3C-SiC in F-43m, -0.5% biaxial strain in the (001) plane
functional: DFT (PBEsol)
calculated minimum direct band gap: 4.440 eV
expt.: unstrained SiC (cubic, F-43m): smallest direct gap = 6.0 eV (300 K)

cubic Sc3AlN4 in P-43m, cubic
functional: DFT (PBEsol)
calculated minimum direct band gap: 2.455 eV

monoclinic Al4PAs2Sb in Cm, monoclinic
functional: PBE0
calculated minimum direct band gap: 2.367 eV

rhombohedral MgZnSe2 in R3m, rhombohedral
functional: r2SCAN meta-GGA
calculated minimum direct band gap: 2.114 eV

CdPb3O4, two-dimensional crystal, +0.8% biaxial strain in its plane
functional: HSE06@PBE
calculated minimum direct band gap: 2.672 eV

vaterite calcium carbonate (Ama2 model)
functional: HSE06@PBE
calculated minimum direct band gap: 7.071 eV

monoclinic Sc2AlN3 in Cm, monoclinic
functional: DFT (PBEsol)
calculated minimum direct band gap: 2.155 eV

c-hafnia
functional: PBE0
calculated minimum direct band gap: 6.155 eV
expt.: HfO2 (phase not stated): smallest direct gap = 5.9 eV

trigonal SnSi4C5 in P3m1, trigonal
functional: B3LYP
calculated minimum direct band gap: 3.821 eV

tetragonal CsAuCl3 perovskite in I4/mmm, tetragonal, +1.6% uniaxial strain along [001]
functional: DFT (PBEsol)
calculated minimum direct band gap: 0.614 eV

orthorhombic ZrTiO4 (zirconium titanate) in Cmmm, orthorhombic, -2% biaxial strain in the (001) plane
functional: GW (G₀W₀@PBEsol)
calculated minimum direct band gap: 3.744 eV
expt.: unstrained ZrTiO4 (alloy, Pbcn): band gap = 3.65 eV (diffuse reflectance at room temperature)

trigonal ScAl3B2N6 in P3m1, trigonal
functional: rev-vdW-DF2
calculated minimum direct band gap: 2.718 eV